[HSE06] SrPtSb₂ (Cmmm): V/N = 27.2 Å3/atom
[PET-MAD-S 1.6 (machine-learned potential)] Pd₂Ag₂Al (I4/mmm): V/N = 15.6 Å3/atom
[LDA] TiNbAu (P-3m1): V/N = 16.2 Å3/atom
[WC] ordered Rb₂S₀.₅Se₀.₅ (P4/mmm): V/N = 39.9 Å3/atom
[PBEsol] Al4P2AsSb (Pmm2), at 0.5 GPa: V/N = 22.9 Å3/atom
[r2SCAN] Re₄CoNiSn₆ (Immm): V/N = 19.3 Å3/atom
[PBEsol] orthorhombic InVO₄, -0.75% isotropic strain within the (100) plane: V/N = 13.4 Å3/atom; vs experimental value: unstrained InVO4 (Cmcm): volume 13.53 Å³/atom (diffraction)
[HSE06] Cu2AuSbSe4 (I-42m): V/N = 24.2 Å3/atom
[r2SCAN] Ca₄PCl₅ (C2/m): V/N = 27.5 Å3/atom
[LDA] matlockite-type BaFI (P4/nmm): V/N = 26.7 Å3/atom; vs experimental value: volume 28.74 Å³/atom (diffraction)
[r2SCAN] Ti2VNi (P4/mmm): V/N = 14.1 Å3/atom
[WC] Ni₂AuAl (P4/mmm): V/N = 12.8 Å3/atom
[r2SCAN] CaYC4 (Cmmm): V/N = 14.6 Å3/atom
[LDA] Sc2Al (I4/mmm): V/N = 19.9 Å3/atom
[PBEsol] CdSnO₃ (Pnma): V/N = 12.1 Å3/atom
[SG4] LiSr₂AgO₄ (P4/mmm): V/N = 13.7 Å3/atom